First-principles data

Compound	Symmetry	System	Method	Remark	Result	experimental value
ZnHgSeTe	P3m1, no. 156	-	MACE-MPA-0 (machine-learned potential)	-	min. optical phonon freq. at Γ (imag. as negative) 30.86 cm-1	-
In3GaTeSe3	Cm, no. 8	-1% strain applied along the [001] axis	HSE06@PBE	-	theoretical smallest direct gap 0.949 eV	-
Fe4Ni	C2/m, no. 12	-	PET-OMat-S (machine-learned potential)	-	min. optical phonon freq. at Γ (imag. as negative) 81.66 cm-1	-
RbBr	Fm-3m, no. 225	cell parameters taken from KBr	DFT-PBE	-	average ε_∞ 2.632; orientationally averaged refractive index in the long-wavelength limit 1.622; optical birefringence (extraordinary minus ordinary) 0.000	unstrained RbBr (Fm-3m): electronic permittivity = 2.33, refractive index = 1.553 (single crystal, at 589 nm, 298 K)
ordered In0.5Ga0.5S	P4/mmm, no. 123	-	DFT-r2SCAN	-	ΔE_f -0.49 eV/atom	-
ZrHf2TiS8	C222, no. 21	+2% strain applied along the [001] axis	PET-OMAD-S (machine-learned potential)	-	strain-induced change in total energy 2.448 meV/atom; stress along the uniaxial loading direction (positive for tension) 1.785 GPa	-
B2 PdAl	-	-	DFT-PBEsol	-	volume 14.1 Å³ per atom	-
CaWO4	I41/a	-	DFT-PBE	-	theoretical band gap E_g 4.02 eV	-
GaSb	-	-	SevenNet-0 (machine-learned potential)	without LO-TO splitting	maximum zone-center phonon frequency (no LO-TO splitting) 182 cm-1	highest zone-centre phonon = 226 cm⁻¹ (by Raman scattering, on a bulk sample)
MoTiSe3Te	P2_1/m, no. 11	-1% strain applied along the [100] axis	DFT (LDA)	-	theoretical band gap E_g 0.00 eV	-
TiSSe	-	isolated sheet	PW91	-	theoretical band gap E_g 0.58 eV	-
Na2ZrWCl6	P-3m1, no. 164	-	MACE-MPA-0 (machine-learned potential)	doubtful: it relaxed to a cell whose proportions differ from the given one's by over 8%	volume 25.2 Å³ per atom	-
AlCdInO4	R3m, no. 160	-	DFT-PBEsol	without LO-TO splitting	maximum zone-center phonon frequency (no LO-TO splitting) 672 cm-1	-
Ti2ZrNbGe2Si6	C222, no. 21	under biaxial strain of +1.6% in the (010) plane	DFT-PBEsol	doubtful	strain-induced change in total energy 7.056 meV/atom	-
Fe5Co4Pd	P4/mmm, no. 123	-	DFT-PBEsol	-	net magnetic moment μ 2.09 μB/atom	-
Sc2H3P3O9	P6_3/m, no. 176	-	r²SCAN+D3(BJ)-ATM	without LO-TO splitting	maximum zone-center phonon frequency (no LO-TO splitting) 2520 cm-1	-
Pd2Au3In2Sn3	P2/m, no. 10	-	PET-OMat-S (machine-learned potential)	doubtful: it relaxed to a cell whose proportions differ from the given one's by over 8%	ΔE_f -0.19 eV/atom	-
WO3	Pm-3m, no. 221	under biaxial strain of +2.4% in the (001) plane	HSE06@PBE	-	theoretical smallest direct gap 3.043 eV	unstrained WO3 (P21/c): smallest direct gap = 3.5 eV (direct optical gap, photoelectrochemical)
LaCu2	P6/mmm, no. 191	-	PET-OMat-S (machine-learned potential)	without LO-TO splitting	maximum zone-center phonon frequency (no LO-TO splitting) 177 cm-1	-
ThCr2Si2-type BaPd2As2	-	under biaxial strain of +3.6% in the (001) plane	SCAN	-	DOS near E_F (about ±0.2 eV) 0.420 states/eV per atom	-
Zr2Te3	R-3	+0.5% uniaxial strain along [0001]	DFT-PBEsol	-	cell length a 6.814 angstrom; c-axis length 20.23 angstrom; mass per unit volume 6.925 g/cm³; mean nearest-neighbor separation 2.869 angstrom; smallest first-neighbour distance of tellurium 2.854 angstrom; longest Te–X distance (X = first-shell neighbor) 2.920 angstrom	-
Na2ScBiSb	P4/nmm, no. 129	P = 1.5 GPa	DFT-PBEsol	-	cell length a 4.182 angstrom; c-axis length 16.32 angstrom; mass per unit volume 4.907 g/cm³; mean nearest-neighbor separation 2.994 angstrom; smallest first-neighbour distance of bismuth 2.978 angstrom; longest Bi–X distance (X = first-shell neighbor) 3.371 angstrom	-
Ga8N5P3	P3m1	+3% biaxial strain in the (0001) plane	DFT-PBEsol	-	theoretical band gap E_g 0.00 eV	-
Co4Pt2TiNiAl8	Imm2, no. 44	-	PW91	-	DOS near E_F (about ±0.4 eV) 0.542 states/eV per atom	-